Computed values

monoclinic PdNiF₄ (space group P2₁/c, monoclinic) | r²SCAN | density: 5.91 g/cm³ | energy above competing phases: 25 meV/atom | cohesive energy: 3.85 eV/atom
rhombohedral EuOCl (space group R-3m, rhombohedral) | r²SCAN | magnetic moment: 2.0 μB per atom
CaB₂O₄(II) | HSE06 | formation energy: -2.8 eV per atom; vs observed: CaB2O4 (Pbcn): formation enthalpy -3.0071 eV/atom (298 K)
orthorhombic Bi₂ThCs₂ (space group Ibam, orthorhombic) | r2SCAN+rVV10 | density: 5.60 g/cm³ | energy above competing phases: 138 meV/atom | cohesive energy: 3.13 eV/atom
orthorhombic BeNa₂SiO₄ (space group C222₁, orthorhombic) | r²SCAN | volume: 11 Å³ per atom; vs observed: BeNa2SiO4 (Pca21): volume 10.51 Å³/atom (diffraction)
orthorhombic AlBe₂CuSe₄ (space group P222₁, orthorhombic) | HSE06 | volume: 19 Å³ per atom
monoclinic MgNiO₄H₂ (space group P2₁/c, monoclinic) | r2SCAN+rVV10 | shear modulus: 107 GPa | Young's modulus: 265 GPa
tetragonal KCsO (space group P4/nmm, tetragonal) | r²SCAN | formation energy: -1.1 eV per atom
vacancy-ordered double perovskite TiRb₂Br₆ | HSE06 | computed least direct gap: 2.63 eV
RbTlSe2 (space group I4/mcm) | HSE06 under pressure (with r2SCAN's cells and pressures) | least direct HSE06 gap's slope with the logarithm of the volume: -0.67 eV
orthorhombic Pb₂KCl₅ (space group Cmmm, orthorhombic) | r2SCAN+rVV10 | volume: 32 Å³ per atom; vs observed: Pb2KCl5 (P21/c): volume 27.44 Å³/atom (diffraction)
orthorhombic Cd₂Tl₂Te₃ (space group Imm2, orthorhombic) | r²SCAN | volume: 34 Å³ per atom
monoclinic Li₃BN₂ (space group C2/c, monoclinic) | r2SCAN+rVV10 | magnetic moment: 0.0 μB per atom
tetragonal GaMn₅O₈ (space group I-4m2, tetragonal) | r²SCAN | volume: 11 Å³ per atom
PNH2I2 (space group Cm) | rev-vdW-DF2 | volume: 25 Å³ per atom
tetragonal Co₂YGe₂ (space group I4/mmm, tetragonal) | r²SCAN | formation energy: -0.5 eV per atom
double perovskite MoMgSr₂O₆ (space group I4/m, tetragonal) | HSE06 | magnetic moment: 0.0 μB per atom
alpha-VSr₂O₄ (space group I4/mmm, tetragonal), double counting: following, kelvin: 600 | PBEsol+DMFT at 600 K, paramagnetic | gap of the paramagnet by DMFT: 0.0 eV | mass enhancement by DMFT: 2.6 | electronic heat capacity coefficient γ by DMFT, per formula unit: 33.8 mJ/(mol K²) | paramagnet's largest lasting local moment along one axis by DMFT: 0.8 μB | largest instantaneous local moment along one axis by DMFT: 1.56 μB; vs observed: VSr2O4 (I4/mmm): band gap 0.2 eV (film, optical conductivity)
orthorhombic Si₂BON₃ (space group Pmn2₁, orthorhombic) | r²SCAN | volume: 12 Å³ per atom
Li9Ta3N8 (space group P-3m1) | r²SCAN | formation energy: -1.0 eV per atom
orthorhombic ZrBrCl (space group Pnma, orthorhombic), NM calculation | r2SCAN+rVV10 | density: 4.70 g/cm³ | cohesive energy: 4.66 eV/atom
orthorhombic BiCaNa (space group Pnma, orthorhombic) | HSE06 | computed band gap: 0.8 eV
cubic Nb₃KO₈ (space group Pm-3m, cubic) | r²SCAN | density: 5.79 g/cm³ | cohesive energy: 5.88 eV/atom
PaIr2Ga (space group P63/mmc) | r²SCAN | density: 15.70 g/cm³ | energy above competing phases: 31 meV/atom | cohesive energy: 6.69 eV/atom | states at Fermi level: 0.54 per eV per atom